Calculated properties

CO2 [P42/mnm], at 4 GPa; r²SCAN+rVV10; c33: 53.96 GPa; c44: 22.02 GPa; polycrystalline Poisson's ratio ν (Hill average): 0.344; vs experimental value: CO2 (Pa-3) at ambient pressure: Poisson's ratio 0.26 (80 K)